Calculations on TiCo2Pt (space group Cmmm) with EAM (force field) (remark: doubtful: it relaxed to a cell whose proportions differ from the given one's by over 8%) yield a mean atomic volume of 13.4 Å^3/atom.

Calculations on MgZn₂SeTe₂ (space group P3m1) with PET-OMAD-S (machine-learned potential) yield a mean atomic volume of 27.6 Å^3/atom.

Calculations on alpha-ZnP₂ with PET-OMat-S (machine-learned potential) yield a mean atomic volume of 20.2 Å^3/atom. Measurements on ZnP2 (P43212) find a volume of 19.99 Å³/atom (diffraction).

Calculations on ordered Mg₀.₇₅Cd₀.₂₅Te (space group P4̄3m) (at 4 GPa) with PBEsol yield a mean atomic volume of 30.8 Å^3/atom.